Q: What does PBE0 give for RbO₄I [F4̄3m, cubic] (at 6 GPa)?
A: The calculated smallest direct gap is 4.200 eV.

Q: What does SevenNet-0 (machine-learned potential) give for B-Nb2O5 [C2/c] (-1.5% uniaxial strain along [100])?
A: The volume per atom is 12.7 Å^3/atom.
Experiment gives unstrained Nb2O5 (C2/c) a volume of 11.91 Å³/atom (diffraction).

Q: What does r2SCAN+rVV10 give for Ca₂Hg₂CTe [P6̄, hexagonal]?
A: The near-Fermi-level density of states (DOS, window half-width ≈ 0.4 eV) is 0.279 states/eV per atom.

Q: What does DFT (PBE) give for the Y-Ni-Sn compound YNiSn [Pnma, orthorhombic]?
A: The max. atomic spin moment m_s is 0.000 μB.

Q: What does r2SCAN+rVV10 give for Pt₂S₂SeTe [P3m1, trigonal]?
A: The volume per atom is 20.8 Å^3/atom.

Q: What does DFT (PBEsol) give for YScInN₃ (yttrium scandium indium nitride) [P3m1, trigonal]?
A: The conduction-band effective mass is 0.47 m₀.

Task: estimate the DFT (PBEsol) result for the Ag-Li compound AgLi₃ [P6₃/mmc, hexagonal] (remark: doubtful).
Answer: near-Fermi-level density of states (DOS, window half-width ≈ 0.2 eV) 0.388 states/eV per atom

Task: estimate the r2SCAN meta-GGA result for PbSnO₃ (lead tin oxide) [P4mm, tetragonal].
Answer: conduction-band effective mass 0.28 m₀